Calculated properties

With PBE+D3, we obtain for the (111) surface plane of copper (Cu) (#225) (22.7 Å film) a mean density of states in a window of roughly ±0.2 eV centred on E_F of 0.304 states/eV per atom.

With DFT (LDA), we obtain for Mo1 Ru1 (#187) a mean density of states in a window of roughly ±0.2 eV centred on E_F of 0.893 states/eV per atom and an average Fermi velocity of 5.133 10⁵ m/s.

Calculations on the (11-20) surface of TiTaCN (R3m) (7.7 Å film) with DFT-r2SCAN yield a mean density of states in a window of roughly ±0.2 eV centred on E_F of 0.363 states/eV per atom.

With DFT-PBE, we obtain for a (100)-cut slab of Ag1 Cd1 Li2 (about 11 Å thick ({110} on the underlying cubic axes), with Cu for the outermost Ag) (remark: doubtful) a mean density of states in a window of roughly ±0.2 eV centred on E_F of 0.403 states/eV per atom.

With DFT (LDA), we obtain for S2 Se2 Sn1 Ti1 (#12) a mean density of states in a window of roughly ±0.2 eV centred on E_F of 0.299 states/eV per atom, a Hill shear modulus of 20.63 GPa, an E_VRH of 53.14 GPa and an isotropic Poisson ratio (VRH) of 0.288.

With DFT-PBEsol, we obtain for the (001) surface of rock-salt VC (Fm-3m) (16.6 Å film) a mean density of states in a window of roughly ±0.2 eV centred on E_F of 0.567 states/eV per atom.

With AM05, we obtain for Co3 Fe1(001) (#15) (4.0 Å film) a mean density of states in a window of roughly ±0.2 eV centred on E_F of 1.338 states/eV per atom, a spin polarization P close to the Fermi level of -70.26 % and a maximum spin magnetic moment on a single atom of 2.675 Bohr magnetons.

With revPBE, we obtain for L10 NiPt(101) (#123) (17.4 Å film) a mean density of states in a window of roughly ±0.2 eV centred on E_F of 1.487 states/eV per atom, a spin polarization P close to the Fermi level of -59.51 % and a maximum spin magnetic moment on a single atom of 0.825 Bohr magnetons.

With DFT-PBEsol, we obtain for Mn3 Sn1 (#194) (remark: doubtful) a mean density of states in a window of roughly ±0.2 eV centred on E_F of 0.961 states/eV per atom and a spin polarization P close to the Fermi level of 19.12 %.

With DFT-PBEsol, we obtain for fct CoPt a mean density of states in a window of roughly ±0.2 eV centred on E_F of 1.092 states/eV per atom, an average Fermi velocity of 3.837 10⁵ m/s, a spin polarization P close to the Fermi level of -62.70 % and a maximum spin magnetic moment on a single atom of 1.828 Bohr magnetons. In experiments on it, the ordered moment is 1.7 μB (for Co, on a powder).

With DFT-PBEsol, we obtain for the (11-20) surface of CoCuAl3 (P3m1) (4.0 Å film) a mean density of states in a window of roughly ±0.2 eV centred on E_F of 0.794 states/eV per atom.

Calculations on C1 Nb1 Ti1(11-20) (#156) (6.1 Å film) with DFT-r2SCAN yield a mean density of states in a window of roughly ±0.2 eV centred on E_F of 0.781 states/eV per atom.

Calculations on Hf1 N2 Zr1(11-20) (#187) (4.7 Å film) with DFT-PBEsol yield a mean density of states in a window of roughly ±0.2 eV centred on E_F of 0.651 states/eV per atom.

With DFT-PBEsol, we obtain for a (100) film of ZrTiSi2 (about 7 Å thick (on the ordered crystal's own axes), with Co for the outermost Ti) (remark: doubtful: the average over energy may be far from the value at the Fermi level itself, and can even change the other way) a mean density of states in a window of roughly ±0.2 eV centred on E_F of 0.596 states/eV per atom.

Calculations on gamma titanium aluminide(110) (8.0 Å film) with DFT-PBEsol yield a mean density of states in a window of roughly ±0.2 eV centred on E_F of 1.064 states/eV per atom.

Calculations on Ge1 Pb1 (#216) with AM05 yield a mean density of states in a window of roughly ±0.2 eV centred on E_F of 0.191 states/eV per atom and an average Fermi velocity of 7.926 10⁵ m/s.

Calculations on Ni1 Ru2(11-20) (#164) (6.6 Å film) with DFT-PBE yield a mean density of states in a window of roughly ±0.2 eV centred on E_F of 1.414 states/eV per atom.

With DFT-PBEsol, we obtain for Mn1 Sb2 Ti1(11-20) (#164) (8.0 Å film) a mean density of states in a window of roughly ±0.2 eV centred on E_F of 0.724 states/eV per atom, a spin polarization P close to the Fermi level of 7.94 % and a maximum spin magnetic moment on a single atom of 3.734 Bohr magnetons.

Calculations on Mo4 Nb3 (#12) with DFT-PBE yield a mean density of states in a window of roughly ±0.2 eV centred on E_F of 0.540 states/eV per atom.

With DFT-PBE, we obtain for the (001) surface of InBi (P4/nmm) (9.7 Å film) (remark: doubtful) a mean density of states in a window of roughly ±0.2 eV centred on E_F of 0.334 states/eV per atom.

Calculations on a (110)-cut slab of P1 Pb1 S1 Y1 (about 12 Å thick (on the ordered crystal's own axes), with In for the outermost Y) with revPBE yield a mean density of states in a window of roughly ±0.2 eV centred on E_F of 0.249 states/eV per atom.

With DFT-PBEsol, we obtain for Ni1 W3(111) (#221) (8.9 Å film) a mean density of states in a window of roughly ±0.2 eV centred on E_F of 1.111 states/eV per atom.

Calculations on a 2D slab of S1 Sn1 Te1 (#156) (1 layer) with r2SCAN+D3(BJ) yield a mean density of states in a window of roughly ±0.2 eV centred on E_F of 0.297 states/eV per atom.

With DFT-r2SCAN, we obtain for Nb2 Sn1 V1 (#40) a mean density of states in a window of roughly ±0.2 eV centred on E_F of 1.277 states/eV per atom.